DFT results

C10H4Br4N2 (No. 9), at 2 GPa
functional: rVV10
mean electron effective mass: 2.44 m_e

WCoCu4 (No. 216)
functional: hybrid DFT (HSE06)
calculated band gap: 0.00 eV

C14H8S2 (No. 14)
functional: HSE06+D3
calculated smallest direct gap: 3.505 eV
hole mass (harmonic mean over directions): 2.934 m_e

Ca2Ag (No. 140)
functional: BLYP
remark: doubtful: it includes the strain energy of another functional's geometry
formation energy: -0.35 eV/atom

RbCaRhF6 (No. 216)
functional: WC
volume: 14.0 Å³/atom

C3H9Br2IS (No. 15)
functional: r2SCAN+SOC
volume: 15.7 Å³/atom
experimental value: volume 15.46 Å³/atom (293 K, diffraction)

silica (SiO2) (No. 141), -0.5% uniaxial strain along [100]
functional: DFT (r2SCAN)
lattice constant c: 42.09 Å
density: 1.672 g/cm³
mean distance to the nearest neighbour: 1.610 Å
shortest distance from O to its first shell of neighbours: 1.602 Å
longest distance from O to its first shell of neighbours: 1.623 Å
mean transverse strain: 0.148 %
experimental value: unstrained SiO2 (hexagonal quartz-like): density 2.65 g/cm³

TaNbN2 (No. 164)
functional: revTPSS
formation energy: -1.05 eV/atom

SrAl2ZrO6 (No. 123)
functional: DFT (PBEsol)
mean electron effective mass: 0.60 m_e

PtIn7 (No. 225)
functional: MACE-MPA-0 (machine-learned potential)
formation energy: 0.02 eV/atom

Rh (Fm-3m), -1.2% uniaxial strain along [111]
functional: DFT (r2SCAN)
density of states within about 0.2 eV of the Fermi level: 1.251 states/eV per atom
mean Fermi velocity: 6.345 10⁵ m/s
energy relative to the unstrained cell: 3.167 meV/atom
uniaxial stress, positive in tension: -6.191 GPa

Ru5RhPt2 (No. 156)
functional: PET-OMAD-S (machine-learned potential)
volume: 13.8 Å³/atom

In2GaAlSb4 (No. 38), +0.5% biaxial strain in the (001) plane
functional: MACE-MPA-0 (machine-learned potential)
remark: without LO-TO splitting
highest zone-center phonon frequency: 278 cm-1

BeSnPSb (No. 9)
functional: hybrid DFT (HSE06)
calculated band gap: 0.65 eV

monoclinic fergusonite lutetium niobate
functional: hybrid DFT (HSE06)
calculated band gap: 5.25 eV

Sc6S2OSe6 (No. 44), -3.6% biaxial strain in the (001) plane
functional: PET-MAD-S 1.6 (machine-learned potential)
volume: 31.5 Å³/atom